Simulation summary

Calculations on a (110)-oriented surface of 3C-silicon carbide (slab thickness 18.6 Å, H-passivated) with vdW-DF yield a computed band gap of 1.92 eV. Experiment gives bulk SiC (β (cubic, diamond-type), F-43m) a band gap of 2.2 eV.
With DFT-HSE06, we obtain for the (010) surface of HfZrO4 (Pc) (5.2 Å film) (remark: doubtful: the cells may differ in a second way, such as a distortion that only some of them made, so their differences needn't come from the stated change) a computed band gap of 5.49 eV.
With PET-OMAD-S+D3(BJ) (machine-learned potential), we obtain for 2H epsilon-gallium selenide a volume of 22.9 Å³/atom. Experiment gives it a volume of 24.14 Å³/atom (diffraction).
With DFT-PBEsol, we obtain for a (010) slab of gallium(III) selenide (roughly 12 angstroms thick) an electron affinity of 4.24 eV.
Calculations on ordered Si0.5Sn0.5 (P63/mmc) with DFT-PBEsol yield a computed smallest direct gap of 0.279 eV.
With DFT-PBEsol, we obtain for a (100) slab of LaCoSi (about 8 Å thick, orientation given in the ordered crystal's axes, with gallium in place of the outermost silicon) a work function of 3.25 eV.
With HSE06+D3(BJ), we obtain for In3P2Sb (I-4m2) a computed smallest direct gap of 0.768 eV.
Calculations on a Li-for-Zn substitution in ordered ZnTe0.25Se0.75 (P-43m) (1 of 16 replaced) with PW91 (remark: doubtful: it includes the strain energy of another functional's geometry) yield a substitution energy of -0.03 eV.
With DFT-r2SCAN, we obtain for a neutral N interstitial in TiAl (P-6m2) (36-atom cell) a largest shift of a host atom of 0.069 Å.
With DFT-PBEsol, we obtain for a N-for-O substitution (site 7 of 8) in HfZrTi2O8 (Pm) (1 of 16 replaced) a computed widest gap near the Fermi level of 1.919 eV and a computed gap between filled and empty levels of 0.480 eV.
With DFT-PBE, we obtain for a Sb-for-Si substitution (site 3 of 3) in ordered Sn0.25Ge0.125Si0.625 (Cmm2) (1 of 20 replaced) (remark: doubtful: it includes the strain energy of another functional's geometry) a substitution energy of 0.67 eV.
With DFT-PBEsol, we obtain for a (11-20)-oriented surface of Li2TaNbO6 (R-3) (10.3 Å slab) an ionization energy of 7.03 eV.
Calculations on a freestanding sheet of ordered Hf0.5Zr0.5Se2 (C2/m) (1-layer) with DFT (LDA) yield an electron affinity of 5.38 eV.
Calculations on ordered TaAs0.75P0.25 (C2) with DFT-PBEsol yield a volume of 16.7 Å³/atom.
With DFT-PBE, we obtain for the (100) surface of NiSi (Pmmn) (8.9 Å film) a density of states within about 0.2 eV of the Fermi level of 0.378 states/eV per atom.
With DFT-PBEsol, we obtain for ordered Ta0.5Nb0.5B (Amm2) a lowest optical phonon at the zone centre (negative if imaginary) of 203.9 cm⁻¹.
Calculations on ordered Cu2Sb0.5As0.5 (P4mm) with DFT-PBE yield a density of states within about 0.4 eV of the Fermi level of 0.316 states/eV per atom.
Calculations on a (100)-oriented surface of ordered AlSe0.5S0.5 (Pmn21) (5.6 Å slab) with DFT-PBE yield a surface energy of 0.61 J/m2.
Calculations on TaWSe4 (P-6m2) with rev-vdW-DF2 yield a lattice constant a of 3.376 Å and a lattice constant c of 12.99 Å.
Calculations on tetragonal YOCl (P4/nmm) with DFT-PBE yield a lattice constant a of 3.909 Å, a lattice constant c of 6.756 Å, a density of 4.514 g/cm³, a mean distance to the nearest neighbour of 2.532 Å and a mean distance from Cl to its 18 nearest neighbours of 3.364 Å. As measured, it has a = 3.903, c = 6.597 Å (PbFCl type).
With DFT-PBEsol, we obtain for a (100)-oriented surface of MgTaNbO6 (P42nm) (4.8 Å slab) (remark: doubtful: it includes the strain energy of another functional's geometry) a surface energy of 1.14 J/m2.
With MACE-MPA-0 (machine-learned potential), we obtain for ordered Cd0.5Zn0.5Se (P3m1) a volume of 26.9 Å³/atom.
With DFT-PBEsol, we obtain for a neutral Ba vacancy in Ba2ScTaO6 (P4/mmm) (simulation box of 30 atoms) (remark: doubtful) a computed widest gap near the Fermi level of 1.443 eV. In the lab, undoped Ba2ScTaO6 (Fm-3m) shows a band gap of 4.66 eV (powder, diffuse reflectance).
Calculations on VNbSe4 (P21/c) with DFT-PBEsol yield a lattice constant a of 6.500 Å, a lattice constant b of 6.372 Å, a lattice constant c of 6.500 Å, a density of 6.396 g/cm³, a mean distance to the nearest neighbour of 2.487 Å and a β of the conventional cell of 117.5 °.